AM05 predicts that tetragonal TaMnP (space group P4/nmm) (lattice fixed to that of VMnP) has an electronic density of states near the Fermi level (within about 0.2 eV) of 0.702 states/eV per atom, a spin polarization near EF of -31.76 % and a highest spin magnetic moment among all atomic sites of 0.826 μ_B.
revPBE gives simple cubic arsenic (remark: doubtful) an electronic density of states near the Fermi level (within about 0.2 eV) of 0.442 states/eV per atom.
LDA gives PtNiAl2 (space group P21) (+1.6% biaxial strain in the (010) plane) (remark: doubtful) an electronic density of states near the Fermi level (within about 0.2 eV) of 0.228 states/eV per atom.
PBE+rVV10L predicts that orthorhombic CeNiSi2 (space group Cmcm) has an electronic density of states near the Fermi level (within about 0.2 eV) of 1.152 states/eV per atom.
GGA-PBEsol gives TiVCSn (space group P3m1) (on the lattice of GeVCSn) an electronic density of states near the Fermi level (within about 0.2 eV) of 0.786 states/eV per atom and an average band velocity magnitude at EF of 1.461 10⁵ m/s.
LAK predicts that Sb3InO4Se2 (space group Amm2) (at 8 GPa) has an electronic density of states near the Fermi level (within about 0.2 eV) of 0.036 states/eV per atom.
r²SCAN predicts that TaTiN2 (space group Imm2) has an electronic density of states near the Fermi level (within about 0.2 eV) of 0.668 states/eV per atom and an average band velocity magnitude at EF of 2.497 10⁵ m/s.
r²SCAN gives hcp nickel (space group P6_3/mmc) an electronic density of states near the Fermi level (within about 0.2 eV) of 1.496 states/eV per atom, an average band velocity magnitude at EF of 2.604 10⁵ m/s, a spin polarization near EF of -80.68 % and a highest spin magnetic moment among all atomic sites of 0.696 μ_B. In the lab, Ni (Fm-3m) shows an ordered moment of 0.6 μB (for Ni, reduced to saturation at 0 K).
GGA-PBEsol gives In2B3P5 (space group Imm2) an electronic density of states near the Fermi level (within about 0.2 eV) of 0.038 states/eV per atom.
GGA-PBE predicts that a free-standing 2D crystal of WTiSe4 has an electronic density of states near the Fermi level (within about 0.2 eV) of 0.527 states/eV per atom.
revPBE predicts that CoAl2 (space group P-3m1) has an electronic density of states near the Fermi level (within about 0.2 eV) of 0.588 states/eV per atom, an average band velocity magnitude at EF of 4.746 10⁵ m/s, a spin polarization near EF of -13.38 % and a highest spin magnetic moment among all atomic sites of 0.689 μ_B.
GGA-PBE gives cubic rhodium aluminide (space group Pm-3m) (lattice fixed to that of RhIn) an electronic density of states near the Fermi level (within about 0.2 eV) of 0.420 states/eV per atom and an average band velocity magnitude at EF of 3.831 10⁵ m/s.
TPSS gives orthorhombic NaLaRu2O6 (space group Imm2) an electronic density of states near the Fermi level (within about 0.2 eV) of 0.364 states/eV per atom, a spin polarization near EF of -67.19 % and a highest spin magnetic moment among all atomic sites of 1.370 μ_B.
GGA-PBEsol gives Hf4CN3 (space group I4/mmm) (at 8 GPa) an electronic density of states near the Fermi level (within about 0.2 eV) of 0.251 states/eV per atom.
r²SCAN predicts that W2CoNi (space group Fm-3m) (at 6 GPa) has an electronic density of states near the Fermi level (within about 0.2 eV) of 1.460 states/eV per atom.
GGA-PBEsol gives NiAg (space group R-3m) an electronic density of states near the Fermi level (within about 0.2 eV) of 0.997 states/eV per atom, an average band velocity magnitude at EF of 3.223 10⁵ m/s, a spin polarization near EF of -49.95 %, a highest spin magnetic moment among all atomic sites of 0.321 μ_B and an E − E(P4/mmm) of -9.11 meV per atom.
vdW-DF-cx predicts that HfZr (space group P-6m2) has an electronic density of states near the Fermi level (within about 0.2 eV) of 0.893 states/eV per atom and an average band velocity magnitude at EF of 3.337 10⁵ m/s.
LDA gives hexagonal TaWSe2Te2 (space group P-6m2) an electronic density of states near the Fermi level (within about 0.2 eV) of 0.492 states/eV per atom.
LDA gives In4PSb3 (space group P3m1) (-0.8% biaxial strain in the (0001) plane) an electronic density of states near the Fermi level (within about 0.2 eV) of 0.059 states/eV per atom.
GGA-PBE gives rhombohedral silver iron oxide (space group R-3m) an electronic density of states near the Fermi level (within about 0.2 eV) of 0.849 states/eV per atom, an average band velocity magnitude at EF of 1.154 10⁵ m/s, a spin polarization near EF of -91.00 % and a highest spin magnetic moment among all atomic sites of 0.959 μ_B.
GGA-PBE gives cubic Laves phase HfW2 (uniaxially strained by +3% along [111]) an electronic density of states near the Fermi level (within about 0.2 eV) of 0.430 states/eV per atom, an E_strain of 13.46 meV per atom and a uniaxial stress (+ tensile, − compressive) of 7.950 GPa.
GGA-PBEsol predicts that tetragonal SrCaHfRuO6 (space group I-4) has an electronic density of states near the Fermi level (within about 0.2 eV) of 0.279 states/eV per atom, a spin polarization near EF of -96.09 % and a highest spin magnetic moment among all atomic sites of 1.383 μ_B.
r²SCAN predicts that trigonal ZrMoSe3Te (space group P3m1) (-0.8% isotropic strain within the (0001) plane) has an electronic density of states near the Fermi level (within about 0.2 eV) of 0.357 states/eV per atom.
r²SCAN predicts that cubic BaSrMgReO6 (space group F-43m) (uniaxially strained by +1.5% along [001]) has an electronic density of states near the Fermi level (within about 0.2 eV) of 0.358 states/eV per atom, a spin polarization near EF of 99.45 % and a highest spin magnetic moment among all atomic sites of 0.817 μ_B.